Simulation summary

Measurements on unstrained BaTiO3 (Pm-3m) find a volume of 13.61 Å³/atom (diffraction). Within rigid-ion Morse (force field), cubic BaTiO$_3$ (-0.8% (001) biaxial strain) is found to have a mean atomic volume of 12.7 Å^3/atom.

Ge$_2$SbGaTe$_5$ (P3m1) (+2.4% (0001) biaxial strain) was studied in rev-vdW-DF2, where its mean atomic volume equals 28.9 Å^3/atom.

Within DFT (PBEsol), defect chalcopyrite HgGa$_2$Se$_4$ (-2% (001) biaxial strain) is found to have a mean atomic volume of 25.0 Å^3/atom.

CsPbF$_2$I (Pmmm) was studied in PBE+D3(BJ), where its mean atomic volume equals 31.4 Å^3/atom.

ordered Mg$_{0.75}$Zn$_{0.25}$O (I4/mmm) was studied in SevenNet-l3i5 (machine-learned potential), where its mean atomic volume equals 9.8 Å^3/atom.

Within SevenNet-0 (machine-learned potential), AuCoAs (P-62m) (at 5 GPa) is found to have a mean atomic volume of 15.0 Å^3/atom.

Ni2SSe (P-6m2) (at 1.5 GPa) was studied in DFT (PBEsol), where its mean atomic volume equals 13.6 Å^3/atom.

LiPt$_4$Au$_2$Cd (Pmmm) was studied in DFT (PBE), where its mean atomic volume equals 16.4 Å^3/atom.

Sr3Ir2MnO9 (P63mc) was studied in PBE+U, where its mean atomic volume equals 13.2 Å^3/atom.

In experiments on BaZrO3 (Pm-3m), the volume is 14.73 Å³/atom (diffraction). cubic perovskite BaZrO$_3$ was studied in DFT-LDA, where its mean atomic volume equals 14.3 Å^3/atom.

ordered Hf$_{0.5}$Zr$_{0.5}$Se$_2$ (C2/m) was studied in PET-OMat-S+D3(BJ) (machine-learned potential), where its mean atomic volume equals 24.3 Å^3/atom.

Within rev-vdW-DF2, NiPTe$_3$ (C2/m) is found to have a mean atomic volume of 24.8 Å^3/atom.